DFT results

We ran PET-OMAD-S+D3(BJ) (machine-learned potential) on the aluminum nitride AlN (Fm-3m) ((111) in-plane biaxial strain of -1.5%) and found that its volume is 8 Å³ per atom. Experimentally, unstrained AlN (P63mc) has a volume of 10.43 Å³/atom (diffraction). When ordered Ge0.3Si0.7 (R3m) ((0001) in-plane biaxial strain of -0.75%) is calculated with HSE06 (remark: without LO-TO splitting), the highest zone-center phonon frequency is 515 cm⁻¹. As measured, Ge0.3Si0.7 (alloy, Fd-3m) has a highest zone-centre phonon of 499 cm⁻¹ (film, Raman). When Lu4Al3N7 (R3m) is calculated with PET-OMat-S (machine-learned potential), the volume is 11 Å³ per atom. When ScCu2 (P6/mmm) (on the lattice of ScZn2) is calculated with r2SCAN, the mean distance to the nearest neighbour is 2.643 Å and the mean distance from the Cu site to its 3 nearest neighbours is 2.487 Å. We ran evGW0@r²SCAN on Sr2Ca2Bi2S (I4/mmm) and found that its computed smallest direct gap is 1.459 eV. When diamond cubic Sn ((001) in-plane biaxial strain of +1.5%) is calculated with PET-MAD-S 1.6 (machine-learned potential), the mean lattice thermal conductivity at 300 K is 17.08 W/(m K), the lattice thermal conductivity across the c axis at 300 K is 17.66 W/(m K), the lattice thermal conductivity along the c axis at 300 K is 15.92 W/(m K) and the mean lattice thermal conductivity at 300 K with a single isotope of each element is 18.00 W/(m K). Experiment gives unstrained Sn (I41/amd) a thermal conductivity of 65.7 W/(m K) (291 K). Experiment gives unstrained Sn (β, I41/amd) a thermal conductivity of 74 W/(m K) (single crystal, in the basal plane, 298 K) and a thermal conductivity of 52 W/(m K) (single crystal, along c, 298 K). When the Mg-Y-Cu compound Mg3YCu4 (P4/mmm) is calculated with PBEsol, the bulk modulus is 75 GPa. When BiSI (C2/m) is calculated with HSE06+D3(BJ), the computed band gap is 2.1 eV. When BiSI (Pnma) is measured, the band gap is 1.63 eV (band-edge photoluminescence peak at room temperature). We ran rVV10 on VWS3Se (P3m1) and found that its bulk modulus is 53 GPa. When Zn3SeC3 (P-6m2) is calculated with PBEsol (remark: without LO-TO splitting), the highest zone-center phonon frequency is 1418 cm⁻¹. We ran BEEF-vdW on Rb2CdF2Br2 (I4/mmm) and found that its formation energy is -2.1 eV per atom. When the cadmium phosphide CdP4 (P2_1/c) is calculated with PET-MAD-S 1.6 (machine-learned potential), the formation energy is -0.1 eV per atom.